{"compound": "CrMnSe2", "space_group": "Imm2", "method": "MACE-MPA-0 (machine-learned potential)", "remark": "without LO-TO splitting", "maximum zone-center phonon frequency (no LO-TO splitting) [cm⁻¹]": 191}
{"compound": "Ca3PBi", "space_group": "P-6m2", "method": "PBE+D3(BJ)", "volume [Å³ per atom]": 35.3}
{"compound": "SiO2", "space_group": "P6222", "system": "-2.25% uniaxial strain along [0001], other dimensions held", "method": "DFT (PBE)", "calculated minimum direct band gap [eV]": 5.890, "measured": "unstrained SiO2 (P42/mnm): optical gap = 8.75 eV (single crystal, 290 K, optical absorption threshold)"}
{"compound": "BiInSe2Te", "system": "freestanding sheet", "method": "DFT (PBEsol)", "electron work function [eV]": 5.79}
{"compound": "2H-SnS2", "space_group": "P-3m1", "method": "PBE+D3(BJ)", "static εr": 15.4, "measured": "static permittivity = 6.2 (along c, infrared reflectivity)"}
{"compound": "D022 MoAl3", "system": "-0.8% uniaxial strain along [110]", "method": "DFT (PBE)", "electronic DOS in a window of about ±0.2 eV centered on the Fermi energy [states/eV per atom]": 0.765, "Fermi-surface average of vF [10⁵ m/s]": 3.140, "ΔE vs. the undeformed cell [meV atom⁻¹]": 0.838, "applied uniaxial stress (σ > 0 for tension) [GPa]": -2.271}
{"compound": "BaSrTi2O6", "space_group": "P4/mmm", "system": "-1.5% biaxial strain in the (001) plane", "method": "DFT-LDA", "electron effective mass m* [mₑ]": 0.53}
{"compound": "hcp Y", "system": "-1.5% uniaxial strain along [11-20]", "method": "DFT-LDA", "lowest optical phonon frequency at Γ (imaginary shown as negative) [cm⁻¹]": 83.86}
{"compound": "fluorite-type CoSi2", "system": "-1% uniaxial strain along [111]", "method": "GFN1-xTB (tight binding)", "remark": "without LO-TO splitting", "maximum zone-center phonon frequency (no LO-TO splitting) [cm⁻¹]": 342}
{"compound": "rocksalt HfN", "method": "DFT (PBE)", "electronic DOS in a window of about ±0.2 eV centered on the Fermi energy [states/eV per atom]": 0.312, "Fermi-surface average of vF [10⁵ m/s]": 10.64, "Drude ħω_p (rms average over x, y and z) [eV]": 9.148, "ρ0λ averaged over transport directions [10⁻¹⁶ Ω m²]": 6.613, "measured": "HfN (Fm-3m): plasma energy = 7.3 eV (film, 295 K, Drude-Lorentz fit to published optical spectra)"}
{"compound": "TiWSi4", "space_group": "F222", "system": "+1.6% biaxial strain in the (001) plane", "method": "DFT (PBEsol)", "maximum first-shell Ti–neighbour separation r_max [Å]": 3.195, "strain along the (001) plane normal [%]": -0.951}
{"compound": "Cs2AgInCl6 double perovskite", "space_group": "Fm-3m", "system": "at 1.5 GPa", "method": "DFT (PBE)", "calculated minimum direct band gap [eV]": 0.950}
{"compound": "VNb2N3", "space_group": "P-3m1", "method": "DFT (PBEsol)", "remark": "doubtful: it includes the strain energy of another functional's geometry", "ΔHf [eV per atom]": -1.16}
{"compound": "Mo6Cu7", "space_group": "R-3m", "method": "DFT (PBEsol)", "electronic DOS in a window of about ±0.4 eV centered on the Fermi energy [states/eV per atom]": 0.823}
{"compound": "K2AgTaS4", "space_group": "Fddd", "method": "DFT (PBE)", "volume [Å³ per atom]": 29.2, "measured": "volume = 27.69 Å³/atom (diffraction)"}
{"compound": "HfGeSiO6", "space_group": "P2", "method": "DFT (PBEsol)", "ΔHf [eV per atom]": -2.62}
{"compound": "Hf4CN3", "space_group": "C2/m", "system": "started as C2/m (form 2)", "method": "r2SCAN meta-GGA", "calculated density [g cm⁻³]": 13.60, "average nearest-neighbor distance [Å]": 2.247, "unit cell dimension a [Å]": 10.18, "b-axis length [Å]": 4.534, "length of lattice vector c [Å]": 9.092, "conventional unit cell angle β [°]": 116.6}
{"compound": "Ti4Pt3NiGe4", "space_group": "R3m", "method": "SCAN", "calculated minimum direct band gap [eV]": 1.357}
{"compound": "Fe2CoCu", "space_group": "P2/m", "system": "+3.6% biaxial strain in the (001) plane, other dimensions held", "method": "LAK", "magnetic moment per atom [μB per atom]": 1.94}
{"compound": "LaB6", "space_group": "Pm-3m", "system": "-3% biaxial strain in the (111) plane", "method": "DFT (PBEsol)", "volume [Å³ per atom]": 9.7, "measured": "unstrained LaB6 (Pm-3m): volume = 10.26 Å³/atom (diffraction)"}
{"compound": "Ta2O5", "space_group": "Pmmn", "system": "-2.25% uniaxial strain along [010]", "method": "r2SCAN meta-GGA", "calculated bandgap [eV]": 2.95, "measured": "unstrained Ta2O5 (phase not stated): band gap = 3.9 eV"}
{"compound": "TiNbSi4", "space_group": "F222", "method": "DFT (PBEsol)", "ΔHf [eV per atom]": -0.67}
{"compound": "Zn3BiPAs2", "space_group": "P-6m2", "method": "DFT (PBEsol)", "volume [Å³ per atom]": 26.3}
{"compound": "HfTi2O6", "space_group": "C2", "method": "DFT (PBE)", "volume [Å³ per atom]": 21.2}